BaIn2Te2S2 in Cccm
functional: r2SCAN with spin–orbit coupling
r2SCAN gap with the coupling: 1.95 eV

Cr3GeN in P-4m2
functional: r2SCAN meta-GGA
volume: 12.7 Å³ per atom
lab value: Cr3GeN (P-421m): volume = 11.59 Å³/atom (diffraction)

SrMg2Ag2 in I4/mmm
functional: r2SCAN meta-GGA
states at the Fermi level per eV per atom of its element (Sr 4d): 0.85
states at the Fermi level per eV per atom of its element (Ag 4d): 0.030

B2 YCd in Pm-3m
functional: r2SCAN meta-GGA
permittivity at 633 nm (ε1): 1.4
permittivity at 633 nm (ε2): 16

Au3Sn2Ge in Cmc21
functional: r2SCAN meta-GGA
volume: 22.4 Å³ per atom

Sc4Ir7Si6 in Im-3m
functional: r2SCAN meta-GGA
absorption of a small sphere in water (400 to 700 nm): 6.7 μm²/μm³
absorption of a small sphere in water (700 to 1350 nm): 3.0 μm²/μm³

Ti3SnB in P63/mmc
functional: r2SCAN meta-GGA
mean Bader charge (Ti): 1.13 e
mean Bader charge (Sn): -1.57 e
mean Bader charge (B): -1.84 e

LaAu4Si2 in Cmmm
functional: r2SCAN meta-GGA
colour CIELAB (L*): 77
colour CIELAB (a*): -2
colour CIELAB (b*): 1
colour CIELAB (C*): 2

ScTa6Sn6 in P6/mmm
functional: r2SCAN meta-GGA
permittivity at 633 nm (ε1): 1.2
permittivity at 633 nm (ε2): 20

CrMnAs in P-62m
functional: r2SCAN meta-GGA
site moments (Cr): 3.52 μB
site moments (Mn): -3.60 μB
lab value: CrMnAs (Cu2Sb type, P4/nmm): ordered moment = 0.41 μB (for Cr, M(I) site, mainly Cr), ordered moment = 3.14 μB (for Mn, M(II) site, mainly Mn)

Cs2Zn(SO4)2·6H2O Tutton's salt
functional: r2SCAN meta-GGA
quadrupole coupling size (Zn): 8.39 MHz
highest NQR line (Zn): 2.34 MHz
field gradient Vzz (S): -0.64 ×10²¹ V/m²
field gradient's asymmetry (S): 0.88
quadrupole coupling size (S): 1.07 MHz
highest NQR line (S): 0.599 MHz

beta-Nb2N
functional: r2SCAN meta-GGA
nearest neighbours (Nb–N): 2.16 Å

Na2Pb(OH)6 in R-3
functional: r2SCAN+rVV10
mean electron effective mass: 0.55 electron masses

RbBaBiO4 in I4mm
functional: r2SCAN meta-GGA
formation energy: -1.82 eV per atom

TiNbS4 in P2/m
functional: r2SCAN+rVV10
width of hyperbolic range: 0.25 eV
mean interband ε2 from 800 to 2500 nm: 7.3

TlCeF6 in Fm-3m
functional: r2SCAN shifted to the HSE06 gap
refractive index at long wavelengths: 1.98
electronic permittivity: 3.91
refractive index at 589 nm: 4.20
onset of direct absorption at 1 per μm: 1.86 eV
calculated onset above band gap: 0.77 eV
onset of direct absorption at 10 per μm: 1.92 eV